Calculated properties

marcasite iron(II) disulfide [Pnnm, No. 58], +0.8% uniaxial strain along [001] / PW91 / computed direct band gap: 1.390 eV
ZnSnO2 [Pmm2, No. 25] / SevenNet-l3i5+D3(BJ) (machine-learned potential) (remark: without LO-TO splitting) / highest Γ-point phonon frequency: 585 cm^-1
tetragonal germania / rigid-ion Morse (force field) / B_0: 281 GPa; vs measured: bulk modulus = 259 GPa (single crystal, ultrasonics)
ZnSnN2 (zinc tin nitride) [R3m, No. 160] / PBE / lowest ω_opt(Γ) (< 0 if imaginary): 92.60 cm^-1